Computed values

PBE gives SnGe2 (P-6m2) a volume of 27.9 Å³/atom.
optB88-vdW gives SnSi2N4 (P21/m) a volume of 12.6 Å³/atom.
PBE+D3(BJ) predicts that ordered WS0.25Se1.75 (P3m1) (biaxial ε_∥ = -1.2%, (0001) plane) has a volume of 19.2 Å³/atom.
SevenNet-0+D3(BJ) (machine-learned potential) gives ordered W0.5Mo0.5S2 (P-3m1) (biaxial ε_∥ = +0.5%, (0001) plane) a volume of 17.3 Å³/atom.
PBE+D3(BJ) predicts that MoVS4 (P-3m1) (uniaxially strained by +0.5% along [1-100]) has a volume of 16.9 Å³/atom.
PBE+D3(BJ) predicts that W3ReSe6Te2 (Pmm2) has a volume of 21.0 Å³/atom.
PBE predicts that Ta7Mn6C8 (P6/m) has a volume of 11.3 Å³/atom.
PBEsol gives RuCo2Ni2Si10 (R3m) (+2.4% biaxial strain in the (0001) plane) a volume of 13.5 Å³/atom.
GFN1-xTB (tight binding) predicts that CoNi3Si8 (P4/mmm) (biaxial ε_∥ = +1%, (001) plane) has a volume of 14.6 Å³/atom.
PBEsol gives orthorhombic-I HfO2 (Pbca) a volume of 11.3 Å³/atom. Experimentally, it has a volume of 11.04 Å³/atom (diffraction).
PBEsol predicts that YInGa2N4 (Pmmm) (under 15 GPa) has a volume of 11.0 Å³/atom.
PBEsol gives ZrNb2CN2 (P3m1) a volume of 11.1 Å³/atom.
MACE-MPA-0+D3(BJ) (machine-learned potential) gives ordered Ga0.6Al0.4P (R3m) a volume of 20.2 Å³/atom.
MACE-MPA-0 (machine-learned potential) predicts that AsNbO4 (Pna21) has a volume of 14.3 Å³/atom.
r2SCAN gives Hf3Nb5C2N6 (Amm2) (biaxial ε_∥ = +2%, (001) plane) a volume of 11.5 Å³/atom.
PBE+D3(BJ) gives Ga2SeS (P-6m2) a volume of 23.0 Å³/atom.
PBEsol predicts that ZrCd2 (P63/mmc) has a volume of 20.5 Å³/atom.
r2SCAN gives Sr2HfSnO6 (P4/mmm) a volume of 13.7 Å³/atom.
MACE-MPA-0 (machine-learned potential) predicts that CdZnSeS (I212121) has a volume of 24.9 Å³/atom.
PBEsol predicts that NaPdPSe4 (I4/mcm) has a volume of 25.8 Å³/atom.
MACE-MPA-0+D3(BJ) (machine-learned potential) predicts that CdZnSnO4 (Pmma) has a volume of 13.1 Å³/atom.
PBE predicts that RuNbO4 (Cmmm) (under 5 GPa) has a volume of 11.2 Å³/atom.
PET-OMat-S (machine-learned potential) predicts that VNbS4 (P2/m) has a volume of 18.5 Å³/atom.
PBEsol gives AgCu3Ni2Sn2 (Pm) (+1% biaxial strain in the (001) plane) a volume of 14.1 Å³/atom.
PBEsol predicts that Pt5CoSi2Ge (Pm) (-1% biaxial strain in the (001) plane) has a volume of 14.0 Å³/atom.
PET-MAD-S 1.6 (machine-learned potential) predicts that face-centered cubic Hf has a volume of 22.5 Å³/atom. When Hf (P63/mmc) is measured, the volume is 22.38 Å³/atom (diffraction).
PBE+U gives Rb2FeCoF6 (Fm-3m) a volume of 15.0 Å³/atom.
SevenNet-0+D3(BJ) (machine-learned potential) gives PbGeO3 (Pm-3m) (uniaxially strained by +2% along [001]) a volume of 11.7 Å³/atom. When unstrained PbGeO3 (R-3) is measured, the volume is 17.08 Å³/atom (293 K, diffraction).
PET-MAD-S 1.6+D3(BJ) (machine-learned potential) predicts that Sb2Se2Te (R-3m) (biaxial ε_∥ = -1%, (0001) plane) has a volume of 28.5 Å³/atom. As measured, unstrained Sb2Se2Te (R3m) has a volume of 28.79 Å³/atom (diffraction).
rev-vdW-DF2 predicts that AlBN2 (C2/m) (under 4.5 GPa) has a volume of 9.7 Å³/atom.
PBE+D3(BJ) gives Ni2STe (R3m) (-3.6% biaxial strain in the (0001) plane) a volume of 16.2 Å³/atom.
PET-MAD-S 1.6 (machine-learned potential) predicts that CoCu2Al6 (I4/mmm) (under 3 GPa) has a volume of 15.2 Å³/atom.